rhombohedral Cu3 Si2 (R-3m), neutral Si antisite on the Cu site (next to 6 Cu and 6 Si), 35-atom supercell, Si-rich conditions by r²SCAN => defect formation enthalpy ΔH_f 1.56 eV
rhombohedral N1 Rh1 Ti2 (R-3m), (11-20) surface, slab thickness = 7.3 Å by HISS (remark: doubtful: it includes the strain energy of another functional's geometry) => surface formation energy 2.44 J/m2
Tl2PtCl4Br2 (I4/mmm), (101) surface, 17.1 Å film by GGA-PBEsol => electron affinity 5.26 eV
tetragonal Br2 H1 Tl1 (I4/mcm), (100) surface, slab thickness = 3.7 Å by GLLB-SC => computed smallest direct gap 5.976 eV
VWSn (I4/mmm), (110) surface, 6.7 Å film by WC => computed VBM–CBM gap 0.00 eV
monoclinic Si6 Sn1 (C2/m), neutral Si vacancy (site 3 of 6), 42-atom supercell, Sn-rich conditions by HSE (remark: doubtful: it includes the strain energy of another functional's geometry) => defect formation enthalpy ΔH_f 2.76 eV
ZrNi2Ga, (110) film, about 8 Å thick, with Ge for the outermost Ga by GGA-PBEsol => mean nearest-neighbour distance 2.514 Å, height difference Δz between the highest and lowest atoms 6.839 Å, separation between a replacement atom and the closest atom in the rest of the thin film 2.488 Å
orthorhombic Nb1 W1 (Amm2), (110) surface, slab thickness = 8.3 Å by HSE12s (remark: doubtful: it includes the strain energy of another functional's geometry) => surface formation energy 3.37 J/m2
monoclinic Al1 As7 Ga2 In4 (Cm), neutral As vacancy (site 1 of 7), periodic cell with 42 atoms by LDA (remark: doubtful: the moment doesn't fit the electron count, so bands are partly filled on this k-mesh) => total spin magnetic moment of the cell 0.637 μB, largest atomic spin magnetic moment 0.126 μB
Sn3PtS5Te3 (Cm), neutral O interstitial, 24-atom cell by GGA-PBEsol => density of states within about 0.4 eV of the Fermi energy 0.231 states/eV per atom
Bi1 In1, thin film exposing the (010) face, thickness: approx. 8 Å, indexing: ordered cell, substitution: Tl for outermost In by HSE (remark: doubtful) => density of states within about 0.2 eV of the Fermi energy 0.489 states/eV per atom
tetragonal Au1 Hf2 Ni2 (P4/mbm), (100) surface, slab thickness = 3.5 Å by GGA-PBEsol => E_vac − E_F 4.03 eV
tetragonal Ru4 Sc3 V1 (P4/mmm), (110) surface, slab thickness = 10.9 Å by GAM (remark: doubtful: it includes the strain energy of another functional's geometry) => surface formation energy 2.13 J/m2
monoclinic Bi1 Sc2 Se1 (C2/m) by HSE => density of states within about 0.4 eV of the Fermi energy 0.401 states/eV per atom, Voigt–Reuss–Hill shear modulus 45.59 GPa, E_VRH 113.8 GPa, VRH Poisson's ratio 0.248, polycrystalline longitudinal sound velocity 4.496 km/s, v_t (polycrystal) 2.603 km/s
rhombohedral Rb4 S1 Se1 (R-3m) by HSE => computed largest gap near E_F 2.735 eV, computed energy gap between occupied and unoccupied states 2.735 eV
BaLaAu4, (11-20) film, about 7 Å thick (on the ordered crystal's own axes), with Ag for the outermost Au by HSE (remark: doubtful) => density of states within about 0.2 eV of the Fermi energy 0.455 states/eV per atom
orthorhombic Co2 Si1 (Pnma), Fe substituting for Si, substituted fraction x = 1/8 by HSE (remark: doubtful: it includes the strain energy of another functional's geometry) => energy of substitution 0.10 eV
trigonal Cl1 Cs3 F2 (P-3m1), (10-10) surface, slab thickness = 15.2 Å by HSE => electron affinity 1.03 eV
monoclinic C3 Ge1 Si2 (Cm) by r²SCAN => harmonic average of the effective mass of holes over crystal directions 0.600 m₀, energy relative to the composition-weighted average of SiC and GeC in their P63mc forms 7.205 meV per atom
orthorhombic Cu1 Ni1 Ru1 Ta1 (Pmmm), Ti substituting for Ta, substituted fraction x = 1/8 by r²SCAN => energy of substitution -0.67 eV
monoclinic Cd2 Mg2 S3 Te1 (Cm) by HSE (remark: doubtful) => harmonic average of the effective mass of holes over crystal directions 0.475 m₀
rhombohedral Mn1 O6 Sn1 Y2 (R3), neutral Sn vacancy, periodic cell with 40 atoms by HSE => computed largest gap near E_F 1.980 eV, computed energy gap between occupied and unoccupied states 0.401 eV, total spin magnetic moment of the cell 16 μB, largest atomic spin magnetic moment 4.003 μB
tetragonal Ba1 La3 (P4/mmm), (110) surface, slab thickness = 5.2 Å by HISS => density of states within about 0.2 eV of the Fermi energy 1.220 states/eV per atom
trigonal Au2 Ni7 (P-31m), neutral Au vacancy, periodic cell with 27 atoms by PBEsol+DMFT => highest long-lived on-site d-electron moment in the paramagnetic (PM) phase 0.473 μB, highest instantaneous on-site magnetic moment of the d electrons 1.049 μB
Ag2GeS3 (Cc) by MACE-MPA-0 (machine-learned potential) => average volume per atom 22.9 Å³ per atom [experimental value: Ag2GeS3 (Cmc21): volume 22.06 Å³/atom (diffraction)]
triclinic Pt4 Rb2 S3 Se3 (P1) by GGA-PBEsol => average volume per atom 25.1 Å³ per atom
tetragonal Pb2 S1 Se1 (P4/nmm) by r2SCAN+SOC => computed VBM–CBM gap 0.15 eV [experimental value: PbS0.5Se0.5 (alloy, Fm-3m): band gap 0.33 eV (300 K)]
MgLa2GeO6 (R-3), Y substituting for La, 1 in 8 by r²SCAN => lattice parameter a 5.512 Å, length of lattice vector c 13.29 Å, average nearest-neighbor distance at the 3-coordinate dopant site 2.322 Å, per-atom volume change ΔV/V_0 -0.608 %
tetragonal Cu2 Sc1 Y1 (P4/mmm) by PET-OMat-S (machine-learned potential) => bulk modulus K 77 GPa
Mg2Cd2S3Se (P3m1) by HSE => computed largest gap near E_F 2.354 eV, computed energy gap between occupied and unoccupied states 2.354 eV
tetragonal C3 Ti1 Zr2 (I4/mmm), neutral Ti vacancy, periodic cell with 30 atoms by r²SCAN => density of states within about 0.4 eV of the Fermi energy 0.280 states/eV per atom
tetragonal Ag1 Ba1 Cu1 Sb2 (P4/nmm), neutral Sb vacancy (5-fold site), periodic cell with 30 atoms by HSE => density of states within about 0.4 eV of the Fermi energy 0.292 states/eV per atom